DFT results

Crystal; Symmetry; Case; measured; Method; Remark; Result
double perovskite La2ZnPtO6; -; -; -; HSE; doubtful: it includes the strain energy of another functional's geometry; formation energy -2.35 eV atom⁻¹
In3Ga3N4As2; Cm; neutral Ga on the In site (next to 1 N), 36-atom supercell; -; HSE12s; -; electronic DOS in a window of about ±0.4 eV centered on the Fermi energy 0.051 states/eV per atom
scandium copper selenide ScCuSe2; P3m1; -; -; HSE; -; theoretical energy gap 1.64 eV
iridium germanide IrGe2; Fm-3m; (1 1 0) surface plane, 12.5 Å thick film; -; r²SCAN; doubtful; electronic DOS in a window of about ±0.2 eV centered on the Fermi energy 0.339 states/eV per atom
lanthanum indium oxide LaInO; P4/nmm; (1 0 0) surface plane, 4.0 Å thick film; -; GAM; doubtful; work function 2.77 eV
manganese palladium oxide MnPd2O6; P-31m; neutral vacancy on the Pd sublattice, 27-atom supercell; -; GGA-PBEsol; -; "total magnetic moment per cell 5 μ_B; maximum local spin moment 2.205 μ_B"
Ni-In-Sn compound Ni3InSn2; P6/mmm; neutral vacancy on the In sublattice, 36-atom supercell, elemental reference states; -; optB88-vdW; doubtful: it includes the strain energy of another functional's geometry; defect formation enthalpy ΔHf 2.07 eV
zinc cadmium mercury telluride Zn2CdHgTe4; I-42m; -; -; PBEsol+D3; doubtful: it includes the strain energy of another functional's geometry; formation energy -0.18 eV atom⁻¹
TlCdSbCl6(11-20) slab; P312; 6.8 Å thick film; -; SCAN; -; ionization energy 7.41 eV
Au-Ag-Ga compound Au5Ag6Ga; -; (001) film, ~12 Å slab cut parallel to {110} of the tetragonal parent structure, with In occupying the outermost Ag sites; -; GGA-PBEsol; -; "average nearest-neighbor distance ⟨dNN⟩ 2.820 Å; geometric thickness (center to center of the outermost atoms) 10.66 Å; substituent–host NN distance in the slab 2.890 Å"
Pd-Au-Zn compound Pd2AuZn6; P-62m; -; -; MGGAC; -; electronic DOS in a window of about ±0.4 eV centered on the Fermi energy 0.310 states/eV per atom
Y4SeS2; R-3m; P substitutional on S, 1 of 8 replaced; -; r²SCAN+SOC; -; electronic DOS in a window of about ±0.4 eV centered on the Fermi energy 0.540 states/eV per atom
AgAu5O4; C2/m; -; -; mTASK; -; electronic DOS in a window of about ±0.4 eV centered on the Fermi energy 0.362 states/eV per atom
PdNiSn; P21/m; (001) surface, 12.4 Å film; -; SG4; -; electronic DOS in a window of about ±0.2 eV centered on the Fermi energy 0.425 states/eV per atom
AsSeCl; P2_1/m; -; -; HSE06+D3; -; "length of lattice vector b 3.720 Å; c-axis lattice parameter 6.537 Å; ρ 4.136 g/cm3; average nearest-neighbor distance ⟨dNN⟩ 2.519 Å; lattice angle β of the conventional cell 91.25 degrees; average spacing between neighboring layers 6.252 Å"
tetragonal CuRh2O4; -; -; ordered moment 0.56 μB (for Cu, reduced by quantum fluctuations, at 4 K, by neutron diffraction, on a powder); HISS; -; maximum local spin moment 0.827 μ_B